{"compound": "CaCd2Sb2", "space_group": "P-3m1", "method": "PBEsol+D3(BJ)", "computed smallest direct gap [eV]": 0.404}
{"compound": "MgZnGe2O6", "space_group": "R3", "method": "DFT (PBE)", "computed smallest direct gap [eV]": 3.144}
{"compound": "wurtzite CdO", "method": "hybrid DFT (HSE06)", "computed smallest direct gap [eV]": 1.119, "lab value": "CdO (Fm-3m): smallest direct gap = 2.29 eV (polycrystal, Burstein-shifted, degenerate n-type, 0.9-1.6e20 electrons per cm3, photocurrent quantum-yield spectra)"}
{"compound": "wurtzite GaSb", "method": "hybrid DFT (HSE06)", "computed smallest direct gap [eV]": 0.768, "lab value": "GaSb (P63mc): band gap = 0.84 eV (nanostructure, monochromated valence EELS onset)"}
{"compound": "GaB3N2P2", "space_group": "Pmm2", "system": "pressurized to 4 GPa", "method": "rVV10", "computed smallest direct gap [eV]": 1.028}
{"compound": "LaSc3N4", "space_group": "Cmmm", "method": "PBE0", "computed smallest direct gap [eV]": 1.534}
{"compound": "CdHgTe2", "space_group": "P-4m2", "method": "r²SCANh", "computed smallest direct gap [eV]": 0.632}
{"compound": "BaPbTi2O6", "space_group": "I4mm", "method": "PBE+U", "computed smallest direct gap [eV]": 2.544}
{"compound": "SnSi3Ge4", "space_group": "P-4m2", "system": "-1.6% uniaxial deformation along [001]", "method": "HSE06@PBE", "remark": "doubtful: the step to a band edge, which was taken from another method's bands, may not hold here", "computed smallest direct gap [eV]": 0.796}
{"compound": "Ge2As2Te5", "space_group": "P-3m1", "system": "-0.75% uniaxial strain along [11-20]", "method": "HSE06@PBE", "computed smallest direct gap [eV]": 0.555}
{"compound": "CsLiH4SO5", "space_group": "Cm", "system": "biaxially strained by +3% in the (001) plane, cell otherwise fixed", "method": "DFT (PBE)", "computed smallest direct gap [eV]": 4.590}
{"compound": "GaAlN2", "space_group": "P3m1", "method": "PBE+D3(BJ)", "computed smallest direct gap [eV]": 2.845}
{"compound": "InAlN2", "space_group": "P3m1", "method": "DFT-LDA", "computed smallest direct gap [eV]": 1.079, "lab value": "Al0.5In0.5N (alloy, wurtzite, P63mc): optical gap = 2.56 eV (film, sputtered on sapphire, degenerate n-type 10^20-10^21 cm-3, Burstein-Moss shifted)"}
{"compound": "Ga2InN3", "space_group": "P-3m1", "system": "+1% uniaxial deformation along [11-20]", "method": "HSE06@PBE", "computed smallest direct gap [eV]": 2.019}
{"compound": "BiSb3S6", "system": "sheet, +1.6% biaxial strain in its plane", "method": "hybrid DFT (HSE06)", "computed smallest direct gap [eV]": 1.534}
{"compound": "In2GaAlN4", "space_group": "P-42m", "method": "PW91", "computed smallest direct gap [eV]": 0.714}